Calculated properties

- Na3VB6O13 (P2_12_12_1): optB86b-vdW unit-cell edge length a 7.670 Å, unit-cell parameter b 10.218 Å, lattice constant c 12.444 Å; vs measured: a = 7.736, b = 10.188, c = 12.57 Å (273 K, diffraction, on the paper's own axes)
- Bi2Fe4O9 (Pbam): optB86b-vdW calculated smallest direct band-gap energy E_g,dir 0.62 eV; vs measured: Bi2Fe4O9 (Pbam): smallest direct gap 2.8 eV (film, optical)
- α-MnAs: rev-vdW-DF2 formation energy per atom -0.23 eV atom⁻¹; vs measured: formation enthalpy -57.7 kJ/mol, or -0.299 eV/atom (NiAs type, 298 K)
- crednerite CuMnO2: r2SCAN+rVV10 energy of cohesion 4.87 eV atom⁻¹
- Ca4PrO(BO3)3 (Cm): r2SCAN+rVV10 (remark: 4f levels left out) calculated smallest direct band-gap energy E_g,dir 4.97 eV
- ZrI3 (Pmmn): PBE0 calculated bandgap energy 1.87 eV
- covellite CuS: r2SCANh formation energy per atom -0.30 eV atom⁻¹; vs measured: formation enthalpy -53 kJ/mol, or -0.275 eV/atom (hexagonal)
- KCu3S2 (C2/m): HSE06+D3 unit-cell edge length a 14.452 Å, unit-cell parameter b 3.836 Å, lattice constant c 7.951 Å, interaxial angle β 113.60 deg; vs measured: a = 14.773, b = 3.946, c = 8.182 Å (single crystal, X-ray diffraction, on the paper's own axes)
- BaSrTi2O6 (Fm-3m): LAK formation energy per atom -3.42 eV atom⁻¹
- CeWO4Cl (Pc): r2SCAN+D4 formation energy per atom -2.88 eV atom⁻¹
- chalcopyrite LiInTe2 (I-42d), on the r2SCAN+rVV10 structure: HISS calculated bandgap energy 2.62 eV; vs measured: band gap 1.46 eV (chalcopyrite)
- HoAu2 (I4/mmm): HSE06, corrected for spin-orbit coupling formation energy per atom -0.90 eV atom⁻¹